Simulation summary

DFT-r2SCAN predicts that GeMgO3 (Cm, monoclinic) (uniaxial [100] strain of -0.5%) has a lattice constant a of 12.34 Å, a lattice constant b of 2.973 Å, a lattice constant c of 6.014 Å, a density of 4.496 g/cm³, a mean distance to the nearest neighbour of 1.826 Å and a shortest distance from O to its first shell of neighbours of 1.718 Å. Experiment gives unstrained GeMgO3 (ilmenite, R-3) a density of 4.97 g/cm³. DFT-PBEsol predicts that GeO6Si2 (C222, orthorhombic) (biaxial ε_∥ = -2%, (100) plane) has a lattice constant a of 5.245 Å, a lattice constant b of 8.864 Å, a lattice constant c of 5.554 Å, a density of 2.891 g/cm³, a mean distance to the nearest neighbour of 1.625 Å and a shortest distance from Ge to its first shell of neighbours of 1.727 Å. DFT-PBE predicts that ordered Mg0.5Zn0.5O (Pmn2_1, orthorhombic) has a lattice constant a of 3.299 Å, a lattice constant b of 11.38 Å, a lattice constant c of 5.227 Å, a density of 4.120 g/cm³, a mean distance to the nearest neighbour of 1.991 Å and a shortest distance from Zn to another atom of 1.992 Å. DFT-PBE predicts that CaCuOS (Cmcm, orthorhombic) has a lattice constant a of 3.455 Å, a lattice constant b of 12.64 Å, a lattice constant c of 5.718 Å, a density of 4.035 g/cm³ and a mean distance to the nearest neighbour of 2.189 Å. DFT-PBEsol predicts that a 2D sheet of As (uniaxial strain of +2% in the sheet plane, transverse to the shortest primitive vector) has a lattice constant a of 3.699 Å, a lattice constant b of 4.452 Å, a mean distance to the nearest neighbour of 2.457 Å, a height between the outermost atoms of 2.396 Å, a shortest distance from As to its first shell of neighbours of 2.457 Å and a longest distance from As to its first shell of neighbours of 2.501 Å. DFT-PBE gives CdMgSe4Zn2 (P-42m, tetragonal) (biaxial ε_∥ = +0.8%, (110) plane) a lattice constant a of 5.896 Å, a lattice constant c of 6.016 Å, a density of 4.633 g/cm³, a mean distance to the nearest neighbour of 2.539 Å, a shortest distance from Cd to its first shell of neighbours of 2.668 Å and a longest distance from Cd to its first shell of neighbours of 2.673 Å. DFT-PBE gives Ge2Se2SnTe (P3m1, trigonal) (uniaxial [11-20] strain of +1.5%) a lattice constant a of 4.151 Å, a lattice constant c of 10.65 Å, a density of 5.693 g/cm³, a mean distance to the nearest neighbour of 2.789 Å, a shortest distance from Te to its first shell of neighbours of 2.835 Å and a longest distance from Te to its first shell of neighbours of 2.858 Å. DFT-r2SCAN predicts that Ag2AuInPd (R3m, rhombohedral) (biaxial ε_∥ = -2.4%, (0001) plane) has a lattice constant a of 2.955 Å, a lattice constant c of 34.78 Å, a density of 12.01 g/cm³, a mean distance to the nearest neighbour of 2.833 Å, a shortest distance from Au to its first shell of neighbours of 2.914 Å and a longest distance from Au to its first shell of neighbours of 2.997 Å. DFT-PBEsol gives HfN3NbZr (P3m1, trigonal) a lattice constant a of 3.160 Å, a lattice constant c of 7.762 Å, a density of 10.01 g/cm³, a mean distance to the nearest neighbour of 2.220 Å, a shortest distance from N to its first shell of neighbours of 2.206 Å and a longest distance from N to its first shell of neighbours of 2.287 Å. r²SCAN+D3(BJ) predicts that MoReS2Se2 (P-6m2, hexagonal) (biaxial ε_∥ = +0.5%, (0001) plane) has a lattice constant a of 3.211 Å, a lattice constant c of 12.64 Å, a density of 7.422 g/cm³, a mean distance to the nearest neighbour of 2.465 Å, a shortest distance from S to its first shell of neighbours of 2.413 Å and a longest distance from S to its first shell of neighbours of 2.413 Å. DFT-PBE predicts that AlCNbTi (P-3m1, trigonal) (biaxial ε_∥ = -0.75%, (0001) plane) has a lattice constant a of 3.069 Å, a lattice constant c of 13.93 Å, a density of 5.256 g/cm³, a mean distance to the nearest neighbour of 2.327 Å, a shortest distance from Nb to its first shell of neighbours of 2.171 Å and a longest distance from Nb to its first shell of neighbours of 2.171 Å. DFT-PBEsol gives Li2Mg2NP (R3m, rhombohedral) a lattice constant a of 3.912 Å, a lattice constant c of 18.80 Å, a density of 2.149 g/cm³ and a mean distance to the nearest neighbour of 2.257 Å. DFT-PBEsol predicts that ordered Mg0.25Zn0.75O (I-42m, tetragonal) (biaxial ε_∥ = -1.2%, (001) plane) has a lattice constant a of 4.499 Å, a lattice constant c of 9.269 Å, a density of 5.035 g/cm³, a mean distance to the nearest neighbour of 1.965 Å, a shortest distance from Mg to its first shell of neighbours of 1.961 Å and a longest distance from Mg to its first shell of neighbours of 1.961 Å. DFT-PBEsol gives SnSiO4 (Pmn21) a lattice constant a of 2.963 Å, a lattice constant b of 9.105 Å, a lattice constant c of 4.429 Å, a density of 5.859 g/cm³, a mean distance to the nearest neighbour of 1.861 Å and a shortest distance from Sn to its first shell of neighbours of 2.004 Å. DFT (LDA) predicts that AlNbO6Pb2 (Pmm2, orthorhombic) (biaxial ε_∥ = +1.5%, (001) plane) has a lattice constant a of 3.961 Å, a lattice constant b of 7.854 Å, a lattice constant c of 3.888 Å, a density of 8.653 g/cm³, a mean distance to the nearest neighbour of 2.048 Å and a shortest distance from Al to its first shell of neighbours of 1.921 Å. DFT-PBE predicts that Br2ClCsPb (P4/mmm, tetragonal) has a lattice constant a of 6.021 Å, a lattice constant c of 5.699 Å, a density of 4.303 g/cm³ and a mean distance to the nearest neighbour of 3.173 Å. DFT-r2SCAN predicts that IIn4O4P (C2/m, monoclinic) (uniaxial [100] strain of +2%) has a lattice constant a of 13.20 Å, a lattice constant b of 3.686 Å, a lattice constant c of 8.264 Å, a density of 5.936 g/cm³, a mean distance to the nearest neighbour of 2.267 Å and a shortest distance from P to its first shell of neighbours of 2.657 Å. DFT-PBE predicts that orthorhombic GeMnNi (uniaxial [010] strain of +2.4%) has a lattice constant a of 5.930 Å, a lattice constant b of 3.752 Å, a lattice constant c of 7.072 Å, a density of 7.863 g/cm³, a mean distance to the nearest neighbour of 2.396 Å and a shortest distance from Mn to its first shell of neighbours of 2.526 Å. In experiments on GeMnNi (Pnma), a = 6.041, b = 3.717, c = 7.078 Å (100 K, synchrotron powder XRD, on the paper's own axes). DFT-PBE gives Ge11Si (P3m1, trigonal) a lattice constant a of 4.040 Å, a lattice constant c of 20.00 Å, a density of 4.859 g/cm³, a mean distance to the nearest neighbour of 2.474 Å, a shortest distance from Si to its first shell of neighbours of 2.442 Å and a longest distance from Si to its first shell of neighbours of 2.461 Å. DFT-r2SCAN gives Al4C4Zr (P-3m1, trigonal) a lattice constant a of 3.340 Å, a lattice constant c of 21.99 Å, a density of 3.864 g/cm³, a mean distance to the nearest neighbour of 2.041 Å, a shortest distance from Al to its first shell of neighbours of 1.916 Å and a longest distance from Al to its first shell of neighbours of 2.179 Å. As measured, it has a = 3.325, c = 21.972 Å (X-ray powder diffraction). DFT-PBEsol predicts that WReO6 (P4/mmm) (at 8 GPa) has a lattice constant a of 3.750 Å, a lattice constant c of 7.502 Å, a density of 7.337 g/cm³, a mean distance to the nearest neighbour of 1.868 Å, a shortest distance from W to its first shell of neighbours of 1.875 Å and a longest distance from W to its first shell of neighbours of 1.894 Å. DFT-r2SCAN gives cubic diamond (C) (pressurized to 3 GPa) a lattice constant a of 3.555 Å, a density of 3.550 g/cm³, a mean distance to the nearest neighbour of 1.540 Å, a shortest distance from C to its first shell of neighbours of 1.540 Å, a longest distance from C to its first shell of neighbours of 1.540 Å and a change in volume of -0.658 %. In experiments on C (cubic, Fd-3m) at ambient pressure, the density is 3.51 g/cm³. In experiments on C (diamond, Fd-3m) at ambient pressure, a = 3.56 Å (298 K). DFT-PBE predicts that BCr10Si6 (P-31m, trigonal) has a lattice constant a of 6.956 Å and a lattice constant c of 4.677 Å. PBE+U gives NaLiCoO2 (P21/c) a lattice constant a of 7.390 Å, a lattice constant b of 5.693 Å, a lattice constant c of 5.507 Å and a β of the conventional cell of 90.70 °. DFT-PBEsol gives Sr2NCl (R-3m) (+2% biaxial strain in the (0001) plane) a lattice constant a of 3.930 Å, a lattice constant c of 20.69 Å, a density of 4.045 g/cm³, a mean distance to the nearest neighbour of 2.747 Å, a shortest distance from Cl to its first shell of neighbours of 3.109 Å and a longest distance from Cl to its first shell of neighbours of 3.109 Å. Experiment gives unstrained Sr2NCl (R-3m) a = 3.889, c = 20.898 Å (diffraction). DFT-PBE gives ordered Zr0.5Ti0.5Si (Pmn2_1, orthorhombic) (biaxial ε_∥ = -2.4%, (001) plane) a lattice constant a of 3.639 Å, a lattice constant b of 6.608 Å, a lattice constant c of 5.249 Å, a density of 5.138 g/cm³, a mean distance to the nearest neighbour of 2.511 Å and a shortest distance from Si to its first shell of neighbours of 2.411 Å. PBE+U predicts that AgF9MnTl4 (Pmc2_1, orthorhombic) has a lattice constant a of 7.904 Å, a lattice constant b of 10.90 Å and a lattice constant c of 6.703 Å. DFT-r2SCAN predicts that BaCl6Sr2 (P-6, hexagonal) (biaxial ε_∥ = -1.5%, (0001) plane) has a lattice constant a of 7.769 Å, a lattice constant c of 4.527 Å, a density of 3.686 g/cm³, a mean distance to the nearest neighbour of 3.017 Å, a shortest distance from Cl to its first shell of neighbours of 2.903 Å and a longest distance from Cl to its first shell of neighbours of 3.667 Å. DFT-PBEsol predicts that ordered Sn0.5Si0.125Ge0.375 (Cm, monoclinic) (biaxial ε_∥ = +3%, (001) plane) has a lattice constant a of 16.41 Å, a lattice constant b of 4.405 Å, a lattice constant c of 7.363 Å, a density of 5.144 g/cm³, a mean distance to the nearest neighbour of 2.587 Å and a shortest distance from Si to its first shell of neighbours of 2.497 Å. DFT-PBEsol gives Cr3Se4 (C2/m, monoclinic) (NSP calculation) a lattice constant a of 12.61 Å, a lattice constant b of 3.160 Å, a lattice constant c of 6.004 Å, a density of 7.229 g/cm³ and a mean distance to the nearest neighbour of 2.386 Å. As measured, Cr3Se4 (C2/m) has b = 3.607 Å (diffraction, on the paper's own axes). As measured, Cr3Se4 (monoclinic, NiAs-related, C2/m) has a density of 5.818 g/cm³ (X-ray density, X-ray diffraction). DFT-r2SCAN gives CN2NbTa2 (Pm, monoclinic) (uniaxial [010] strain of +0.75%) a lattice constant a of 5.203 Å, a lattice constant b of 2.949 Å, a lattice constant c of 5.280 Å, a density of 11.65 g/cm³, a mean distance to the nearest neighbour of 2.092 Å and a shortest distance from N to its first shell of neighbours of 2.032 Å. DFT-PBE gives PrMn9Bi5 (P63/mmc) a lattice constant a of 8.333 Å and a lattice constant c of 11.21 Å.